Mo3C2H (P63/mmc); r2SCAN, harmonic; minimum optical phonon frequency at q = 0 (r2SCAN, imaginary given as negative) 94 1/cm; largest vibrational wavenumber at the Brillouin-zone centre (r2SCAN, LO shift omitted) 1000 1/cm; min. cell-doubling phonon freq. (r2SCAN, imaginary as negative) 52 1/cm; largest imaginary phonon frequency (r2SCAN, given as negative, 0 if none) 0 1/cm; highest r2SCAN phonon frequency 1029 1/cm; r2SCAN phonon frequency averaged over all modes 472 1/cm
Ir2MnGa (R-3m); r²SCAN; maximum magnetic moment on an individual atom 3.65 Bohr magnetons; net magnetization 0.00 T; absolute spin polarisation at the Fermi level 0.00 %; lowest energy among non-FM spin configurations, referenced to FM -158 meV per magnetic atom
MgP5PtSc3 (P3m1); r2SCAN+rVV10; net magnetization 0.00 μ_B/atom
Ag3GaO4Pd (P31m); r²SCAN; D_calc 7.90 g/cc; decomposition energy ΔE_d (compound minus competing phases) 98 meV atom⁻¹; atomization energy per atom 3.72 eV per atom; density of states at the Fermi energy 0.16 per eV per atom
bixbyite lutetium(III) oxide, no spin; r²SCAN; mean atomic volume 13.9 Å³ per atom; vs expt.: Lu2O3 (Ia-3): volume 14.04 Å³/atom (diffraction)
MnFe3B5 (Cmcm); r²SCAN; mean atomic volume 8.0 Å³ per atom
MoO5V2 (Cmcm); r2SCAN+U; D_calc 4.82 g/cc
BiNb6Sb (F4132); r²SCAN; mean atomic volume 18.8 Å³ per atom
Cu6AsP2 (P-3m1); r2SCAN+rVV10; mean atomic volume 13.8 Å³ per atom
Co4Pd5 (I4/mmm); r²SCAN; mean atomic volume 13.3 Å³ per atom
MnO6SnV (Pca21); r2SCAN+U+rVV10; mean atomic volume 10.5 Å³ per atom
AgAl2Cr (P4mm); r²SCAN; E_form -0.11 eV per atom
MnTe3Y (Pnma); r2SCAN+rVV10; net magnetization 0.80 μ_B/atom
InZr2SiN5 (P63/mmc); r²SCAN; mean atomic volume 11.6 Å³ per atom
Co2FeSn3 (Cmmm); r²SCAN; D_calc 8.39 g/cc; decomposition energy ΔE_d (compound minus competing phases) 131 meV atom⁻¹; atomization energy per atom 3.93 eV per atom; density of states at the Fermi energy 0.39 per eV per atom
Ca3Ru (Cmmm); r²SCAN; D_calc 2.51 g/cc; decomposition energy ΔE_d (compound minus competing phases) 124 meV atom⁻¹; atomization energy per atom 3.01 eV per atom; density of states at the Fermi energy 0.85 per eV per atom